Computed values

In the lab, InNaSe2 (R-3m) shows a volume of 23.79 Å³/atom (diffraction). With r²SCAN, we obtain for rhombohedral InNaSe2 (R3m, no. 160) a volume of 24.5 Å³/atom.

With r²SCAN, we obtain for NaAlSnSe4 (I-4) (remark: doubtful) an electron effective mass of 0.37 m_e.

Calculations on TaV3Pt4Al4 (P-43m) with PBEsol yield a bulk modulus of 173 GPa.

With HSE06, we obtain for tetragonal OSSb (I4/mmm, no. 139) (remark: doubtful) a calculated band gap of 0.37 eV.

With SevenNet-0 (machine-learned potential), we obtain for trigonal CoO2Se2Sr2Zn (P3m1, no. 156) (remark: not the ground state) a lowest optical phonon at the zone centre (negative if imaginary) of 46.68 cm⁻¹.

Calculations on TaWAl (Fmm2) with r2SCAN+SOC yield a formation energy of -0.11 eV/atom.

With OFR2, we obtain for NiAs-type ScTe (P63/mmc) (+2% biaxial strain in the (11-20) plane) a calculated band gap of 0.00 eV.

With PBE0, we obtain for SnPtS2Se2 (C2/m) (+1.6% uniaxial strain along [001]) a calculated smallest direct gap of 2.255 eV.

With PBEsol+SOC, we obtain for cubic AgLaZn2 (F-43m, no. 216) a density of states within about 0.2 eV of the Fermi level of 0.412 states/eV per atom and a mean Fermi velocity of 4.841 10⁵ m/s.

With r²SCAN, we obtain for Mg2AgZn3 (R-3m) a density of 5.860 g/cm³, a mean distance to the nearest neighbour of 2.731 Å, a lattice constant a of 5.139 Å, a lattice constant c of 13.10 Å and a mean distance from the Ag site to its 6 nearest neighbours of 2.640 Å.

With SevenNet-0 (machine-learned potential), we obtain for CsRb2LaI6 (R3) a formation energy of -1.69 eV/atom.

With SCAN, we obtain for rhombohedral B6C (R-3m, no. 166) a density of states within about 0.4 eV of the Fermi level of 0.142 states/eV per atom.

Experimentally, CdS (F-43m) has a highest zone-centre phonon of 246 cm⁻¹ (film, 4.1 nm, 100 K, in situ resonant Raman). Calculations on rock-salt CdS (Fm-3m, no. 225) with PBEsol (remark: without LO-TO splitting) yield a highest zone-center phonon of 142 cm-1.

Calculations on tetragonal Cd5SSe4 (I-4, no. 82) with PET-OMAD-S (machine-learned potential) yield an elastic constant C44 of 21.27 GPa, a highest zone-centre vibration of the computed cell of 260.9 cm⁻¹, a Poisson's ratio (Hill average) of 0.376, a longitudinal speed of sound in a polycrystal of 3.618 km/s, a transverse speed of sound in a polycrystal of 1.615 km/s and an elastic Debye temperature of 179.9 K.

With WC, we obtain for monoclinic GeSn (C2/m, no. 12) a density of states within about 0.2 eV of the Fermi level of 0.438 states/eV per atom and a mean Fermi velocity of 9.858 10⁵ m/s.

With vdW-DF2, we obtain for Cs2AuF (R-3m) (remark: without LO-TO splitting) a highest zone-center phonon of 164 cm-1.

Calculations on orthorhombic HfK2Li2Te4 (C222, no. 21) with PET-OMat-S+D3(BJ) (machine-learned potential) yield a shear modulus (Hill average) of 8.30 GPa, a Young's modulus (Hill average) of 21.30 GPa, a Poisson's ratio (Hill average) of 0.283, a longitudinal speed of sound in a polycrystal of 2.473 km/s, a transverse speed of sound in a polycrystal of 1.360 km/s and an elastic Debye temperature of 142.0 K.

With GW (G0W0 from r2SCAN), we obtain for rhombohedral F6FeLi (R-3, no. 148) (shear strain of +3.6% between the [0001] and [11-20] directions) a calculated band gap of 5.46 eV.

As measured, NiSi (Pnma) has a volume of 12.15 Å³/atom (diffraction). With MS-B86bl, we obtain for orthorhombic NiSi (Pmmn, no. 59) a volume of 11.4 Å³/atom.

With LDA, we obtain for monoclinic Ga2In2PSb3 (Cm, no. 8) (under 6 GPa) a calculated band gap of 0.47 eV.

Calculations on tetragonal NbTa2W3 (P4/mmm, no. 123) with MS0 yield a density of states within about 0.4 eV of the Fermi level of 0.696 states/eV per atom.

With LDA, we obtain for trigonal Cd2Hg3Te6Zn (P3m1, no. 156) (remark: doubtful: it includes the strain energy of another functional's geometry) a formation energy of -0.21 eV/atom.

In the lab, SiO2 (amorphous, fused silica) shows a band gap of 9.0 eV (298 K). Calculations on SiO2 (P21/c) with r²SCAN yield a calculated band gap of 6.34 eV.

In the lab, unstrained KO3Ta (Pm-3m) shows a smallest direct gap of 4.35 eV (single crystal, spectroscopic ellipsometry). Calculations on perovskite KO3Ta ([111] axis strained uniaxially by -1%) with v2-sregTM yield a calculated smallest direct gap of 2.881 eV.